First-principles data

TiCoO₃ (space group R3̄) by HSEsol => computed minimum direct energy gap 3.55 eV
zinc-blende InSb (space group F-43m) by optB88-vdW => modulus of elasticity in shear (isotropic) 18.9 GPa, isotropic modulus of elasticity E 48.5 GPa, isotropic Poisson ratio ν 0.286, elastic tensor component C11 54.4 GPa, elastic tensor component C12 29.6 GPa, elastic tensor component C13 29.6 GPa [lab value: shear modulus = 23 GPa (isotropic average), Young's modulus = 61.9 GPa (zincblende, isotropic polycrystal average), Poisson's ratio = 0.298 (isotropic average of measured elastic constants), C11 = 67 GPa (single crystal, 298 K), C12 = 36.5 GPa (300 K)]